B2 ScRu, uniaxially strained by -3% along [110] by SevenNet-l3i5 (machine-learned potential) => volume 17 A^3/atom; vs observed: unstrained ScRu (Pm-3m): volume = 16.43 Å³/atom (diffraction)